First-principles data

When TiSiC2 (R3m) is calculated with MACE-MPA-0 (machine-learned potential), the shear modulus (Hill average) is 59.38 GPa, the Young's modulus (Hill average) is 158.4 GPa, the elastic constant C11 is 285.9 GPa, the elastic constant C12 is 155.3 GPa, the elastic constant C13 is 85.39 GPa and the elastic constant C33 is 230.0 GPa. When lutetium tantalate (Cmmm, no. 65) is calculated with SevenNet-0 (machine-learned potential), the shear modulus (Hill average) is 79.23 GPa, the Young's modulus (Hill average) is 206.8 GPa, the Poisson's ratio (Hill average) is 0.305, the longitudinal speed of sound in a polycrystal is 5.622 km/s, the transverse speed of sound in a polycrystal is 2.979 km/s and the elastic Debye temperature is 421.4 K. We ran PET-OMat-S+D3(BJ) (machine-learned potential) on IrSbTe (Pca21, no. 29) and found that its shear modulus (Hill average) is 83.85 GPa and its Young's modulus (Hill average) is 209.3 GPa. We ran MACE-MPA-0+D3(BJ) (machine-learned potential) on TlAlSb2 (P-4m2, no. 115) and found that its shear modulus (Hill average) is 16.68 GPa, its Young's modulus (Hill average) is 45.16 GPa, its elastic constant C11 is 79.82 GPa, its elastic constant C12 is 31.63 GPa, its elastic constant C13 is 44.36 GPa and its elastic constant C33 is 63.70 GPa. When Ge4S7Se (R3m) is calculated with PET-MAD-S 1.6 (machine-learned potential), the shear modulus (Hill average) is 31.57 GPa, the Young's modulus (Hill average) is 80.11 GPa, the elastic constant C11 is 107.7 GPa, the elastic constant C12 is 34.80 GPa, the elastic constant C13 is 28.26 GPa and the elastic constant C33 is 121.7 GPa. We ran DFT-LDA on ordered Sn0.125Si0.875 (P-43m, no. 215) and found that its shear modulus (Hill average) is 57.92 GPa, its Young's modulus (Hill average) is 142.4 GPa, its elastic constant C11 is 146.6 GPa, its elastic constant C12 is 58.18 GPa, its elastic constant C44 is 69.38 GPa and its Poisson's ratio (Hill average) is 0.229. We ran PET-MAD-S 1.6 (machine-learned potential) on K2TaBiO6 (P4/mmm, no. 123) and found that its shear modulus (Hill average) is 108.4 GPa, its Young's modulus (Hill average) is 259.8 GPa, its elastic constant C11 is 363.4 GPa, its elastic constant C12 is 46.43 GPa, its elastic constant C13 is 35.78 GPa and its elastic constant C33 is 332.6 GPa. We ran PET-OMat-S (machine-learned potential) on Ru2Co2Cu3Al7 (P4mm, no. 99) and found that its shear modulus (Hill average) is 70.86 GPa, its Young's modulus (Hill average) is 183.5 GPa, its elastic constant C11 is 208.3 GPa, its elastic constant C12 is 114.9 GPa, its elastic constant C13 is 122.0 GPa and its elastic constant C33 is 204.4 GPa. When anti-Ruddlesden–Popper Ca4As2O (I4/mmm, no. 139) is calculated with PET-OMat-S (machine-learned potential), the shear modulus (Hill average) is 41.14 GPa, the Young's modulus (Hill average) is 99.49 GPa, the elastic constant C11 is 121.7 GPa, the elastic constant C12 is 24.00 GPa, the elastic constant C13 is 28.89 GPa and the elastic constant C33 is 106.3 GPa. As measured, Sn (I41/amd) has a shear modulus of 20.8 GPa and a Young's modulus of 45 GPa (293 K). We ran PET-MAD-S 1.6 (machine-learned potential) on tin (Pm-3m, no. 221) and found that its shear modulus (Hill average) is 24.92 GPa, its Young's modulus (Hill average) is 63.10 GPa, its elastic constant C11 is 106.6 GPa, its elastic constant C12 is 14.15 GPa and its elastic constant C44 is 16.05 GPa. In experiments on CsF (Fm-3m), the shear modulus is 9.61 GPa (NaCl structure, polycrystal, 298 K, Voigt-Reuss-Hill average of single-crystal constants, from single-crystal elastic constants), the Young's modulus is 25.41 GPa (NaCl structure, polycrystal, 298 K, Voigt-Reuss-Hill average of single-crystal constants, from single-crystal elastic constants), the C11 is 44.06 GPa (NaCl structure, single crystal, 298 K, adiabatic, ultrasonic), the C12 is 13.8 GPa (NaCl structure, single crystal, 298 K, adiabatic, ultrasonic) and the C44 is 7.58 GPa (rocksalt). When rock-salt CsF (Fm-3m) is calculated with DFT-LDA, the shear modulus (Hill average) is 12.10 GPa, the Young's modulus (Hill average) is 32.45 GPa, the elastic constant C11 is 68.47 GPa, the elastic constant C12 is 16.91 GPa and the elastic constant C44 is 6.89 GPa. When Y6ScGaN8 (C2/m, no. 12) is calculated with PET-OMat-S+D3(BJ) (machine-learned potential), the shear modulus (Hill average) is 102.9 GPa and the Young's modulus (Hill average) is 255.8 GPa. When B2PAs (P-4m2, no. 115) is calculated with PBEsol+D3(BJ), the shear modulus (Hill average) is 148.1 GPa, the Young's modulus (Hill average) is 340.4 GPa, the elastic constant C11 is 376.4 GPa, the elastic constant C12 is 27.37 GPa and the elastic constant C13 is 82.55 GPa. We ran EAM (force field) on Fe2PtNi5 (Cmmm, no. 65) and found that its shear modulus (Hill average) is 63.13 GPa and its Young's modulus (Hill average) is 169.2 GPa. We ran MACE-MPA-0 (machine-learned potential) on In4GeO8 (C2/m, no. 12) and found that its shear modulus (Hill average) is 40.69 GPa, its Young's modulus (Hill average) is 103.6 GPa, its Poisson's ratio (Hill average) is 0.273, its longitudinal speed of sound in a polycrystal is 4.677 km/s, its transverse speed of sound in a polycrystal is 2.612 km/s and its elastic Debye temperature is 358.1 K. When SrTiO3 (Pm-3m) is measured, the shear modulus is 115 GPa and the Young's modulus is 285 GPa. When STO (R3m, no. 160) is calculated with GGA-PBEsol (remark: doubtful: the cell is unstable against strain in DFT), the shear modulus (Hill average) is 82.34 GPa, the Young's modulus (Hill average) is 211.7 GPa, the elastic constant C11 is 311.0 GPa, the elastic constant C12 is 108.5 GPa, the elastic constant C13 is 87.49 GPa and the elastic constant C33 is 292.9 GPa. When Al2PAs (R-3m) is calculated with GFN1-xTB (tight binding), the shear modulus (Hill average) is 38.04 GPa, the Young's modulus (Hill average) is 99.81 GPa, the elastic constant C11 is 140.0 GPa, the elastic constant C12 is 61.05 GPa, the elastic constant C13 is 68.63 GPa and the elastic constant C33 is 120.3 GPa. In the lab, BaTiO3 (Pm-3m) shows a Young's modulus of 120 GPa (cubic, ceramic, above Tc), a C11 of 214 GPa (cubic), a C12 of 140 GPa (cubic) and a C44 of 119 GPa (cubic). In the lab, BaTiO3 (P4mm) shows a shear modulus of 37 GPa (298 K). When cubic BTO (Pm-3m, no. 221) is calculated with GGA-PBEsol, the shear modulus (Hill average) is 116.4 GPa, the Young's modulus (Hill average) is 287.2 GPa, the elastic constant C11 is 319.0 GPa, the elastic constant C12 is 109.9 GPa and the elastic constant C44 is 125.1 GPa. We ran GGA-PBEsol on Cd2HgS2Se (P3m1, no. 156) (remark: doubtful) and found that its shear modulus (Hill average) is 14.77 GPa, its Young's modulus (Hill average) is 40.83 GPa, its elastic constant C11 is 81.85 GPa, its elastic constant C12 is 49.16 GPa, its elastic constant C13 is 41.83 GPa and its elastic constant C33 is 90.21 GPa. We ran GGA-PBEsol on LiCuIBr (P3m1) and found that its shear modulus (Hill average) is 8.89 GPa, its Young's modulus (Hill average) is 24.16 GPa, its elastic constant C11 is 48.80 GPa, its elastic constant C12 is 27.68 GPa and its elastic constant C13 is 17.97 GPa. Experimentally, ZnS (P63mc) has a shear modulus of 33.3 GPa (single crystal), a Young's modulus of 87.3 GPa (single crystal), a C11 of 124 GPa (single crystal, ultrasonic), a C12 of 66.3 GPa, a C13 of 46 GPa (single crystal, ultrasonic) and a C33 of 140.8 GPa. When wurtzite zinc sulphide (P63mc, no. 186) is calculated with MACE-MPA-0 (machine-learned potential), the shear modulus (Hill average) is 30.85 GPa, the Young's modulus (Hill average) is 80.44 GPa, the elastic constant C11 is 113.4 GPa, the elastic constant C12 is 54.41 GPa, the elastic constant C13 is 37.47 GPa and the elastic constant C33 is 129.9 GPa. We ran PET-OMat-S (machine-learned potential) on FeNi3AgAl3 (P4mm, no. 99) and found that its shear modulus (Hill average) is 62.27 GPa, its Young's modulus (Hill average) is 164.0 GPa, its elastic constant C11 is 195.0 GPa, its elastic constant C12 is 130.7 GPa, its elastic constant C13 is 129.0 GPa and its elastic constant C33 is 175.8 GPa. When Ti3Hg (Pm-3m) is calculated with PET-OMAD-S (machine-learned potential), the shear modulus (Hill average) is 35.18 GPa, the Young's modulus (Hill average) is 96.13 GPa, the elastic constant C11 is 143.2 GPa, the elastic constant C12 is 108.4 GPa, the elastic constant C44 is 56.18 GPa and the Poisson's ratio (Hill average) is 0.366. When ordered GaP0.5Sb0.5 (P-4m2, no. 115) (on the lattice of Ga2AsSb) is calculated with optB88-vdW, the shear modulus (Hill average) is 32.63 GPa, the Young's modulus (Hill average) is 77.54 GPa, the elastic constant C11 is 86.13 GPa, the elastic constant C12 is 10.63 GPa, the elastic constant C13 is 26.02 GPa and the elastic constant C33 is 75.36 GPa. When K4SrSe2I2 (P4/mmm, no. 123) is calculated with PET-OMat-S (machine-learned potential), the shear modulus (Hill average) is 2.39 GPa, the Young's modulus (Hill average) is 6.71 GPa, the elastic constant C11 is 14.44 GPa, the elastic constant C12 is 13.28 GPa, the elastic constant C13 is 8.00 GPa and the elastic constant C33 is 14.79 GPa. We ran MEAM (force field) on Mn3Co4Ni (Amm2, no. 38) and found that its shear modulus (Hill average) is 63.11 GPa and its Young's modulus (Hill average) is 169.4 GPa. When ordered Ta1.5Nb1.5Si (R32, no. 155) is calculated with MACE-MPA-0 (machine-learned potential), the shear modulus (Hill average) is 111.8 GPa, the Young's modulus (Hill average) is 287.7 GPa, the elastic constant C11 is 368.1 GPa, the elastic constant C12 is 146.8 GPa, the elastic constant C13 is 158.3 GPa and the elastic constant C33 is 358.9 GPa. We ran SevenNet-l3i5 (machine-learned potential) on Ruddlesden-Popper La2CoO4 (I4/mmm, no. 139) and found that its shear modulus (Hill average) is 38.40 GPa, its Young's modulus (Hill average) is 104.3 GPa, its elastic constant C11 is 182.5 GPa, its elastic constant C12 is 78.18 GPa, its elastic constant C13 is 96.25 GPa and its elastic constant C33 is 201.0 GPa. We ran MACE-MPA-0 (machine-learned potential) on Sc2GaN3 (P3m1, no. 156) (on the lattice of In2GaN3) and found that its shear modulus (Hill average) is 49.63 GPa, its Young's modulus (Hill average) is 126.4 GPa, its elastic constant C11 is 174.2 GPa, its elastic constant C12 is 64.69 GPa, its elastic constant C13 is 55.51 GPa and its elastic constant C33 is 143.8 GPa. We ran GGA-PBEsol on YCu2GaO4 (P-3m1, no. 164) and found that its shear modulus (Hill average) is 35.15 GPa, its Young's modulus (Hill average) is 96.93 GPa, its elastic constant C11 is 166.2 GPa, its elastic constant C12 is 85.87 GPa and its elastic constant C13 is 103.5 GPa. Experiment gives SnTe (Fm-3m) a shear modulus of 20.8 GPa (isotropic average of measured elastic constants), a Young's modulus of 51.2 GPa (ultrasonic pulse echo), a C11 of 109.3 GPa (298 K), a C12 of 7.5 GPa (298 K), a C44 of 9.69 GPa (298 K) and a Poisson's ratio of 0.267 (isotropic average of measured elastic constants). We ran DFT-LDA on rock-salt SnTe (Fm-3m) and found that its shear modulus (Hill average) is 33.71 GPa, its Young's modulus (Hill average) is 82.30 GPa, its elastic constant C11 is 142.9 GPa, its elastic constant C12 is 2.21 GPa, its elastic constant C44 is 19.58 GPa and its Poisson's ratio (Hill average) is 0.221. When Cs2CdPbF6 (Fm-3m, no. 225) is calculated with GGA-PBEsol, the shear modulus (Hill average) is 20.48 GPa, the Young's modulus (Hill average) is 54.52 GPa, the elastic constant C11 is 102.5 GPa, the elastic constant C12 is 29.42 GPa and the elastic constant C44 is 13.61 GPa.